Calculated properties

LuCuZn2Te4 in R3m was studied in r²SCAN+rVV10, where its bulk modulus equals 55 GPa.
Within GGA-PBEsol, Nb2MoSe in P4/nmm, tetragonal is found to have a bulk modulus of 92 GPa.
Within r²SCAN, HfO2 in Pbca, orthorhombic is found to have a bulk modulus of 225 GPa. Experiment gives it a bulk modulus of 220 GPa (at room temperature, by x-ray diffraction under pressure).
Within r²SCAN, MgIn2S4 in Fd-3m is found to have a bulk modulus of 73 GPa.